AuIn31Te16Se32 (space group Cm, No. 8) | r2SCAN+rVV10 | volume: 33.5 Å³/atom
MnFe3O5 (space group Cmcm, No. 63) | r2SCAN+U+rVV10 | volume: 10.1 Å³/atom
BaSr3Sn4O12 (space group Pm, No. 6) | DFT (r2SCAN) | volume: 13.5 Å³/atom
Bi6MoO12 (space group P1) | hybrid DFT (HSE06) | volume: 18.0 Å³/atom
Sc3MgC4 (space group Immm, No. 71) | DFT (r2SCAN) | volume: 12.1 Å³/atom
ZrVIr (space group Amm2) | DFT (r2SCAN) | volume: 16.6 Å³/atom
ZrNbTe4 (space group C2/m, No. 12) | rev-vdW-DF2 | volume: 27.9 Å³/atom
As4Se4 (space group P21/c) | r2SCAN+D4 | volume: 27.3 Å³/atom; vs lab value: volume = 26.63 Å³/atom (diffraction)
C6ON4 (space group P21/c) | r2SCAN+rVV10 | volume: 13.9 Å³/atom; vs lab value: volume = 14.86 Å³/atom (100 K, diffraction)
Sc2Mg2Ti (space group I4/mmm) | DFT (r2SCAN) | volume: 22.3 Å³/atom
Cu64N (space group Fm-3m, No. 225), NM calculation | DFT (r2SCAN) | volume: 11.4 Å³/atom
Rh2CuSb (space group I4/mmm, No. 139) | r2SCAN+rVV10 | volume: 14.5 Å³/atom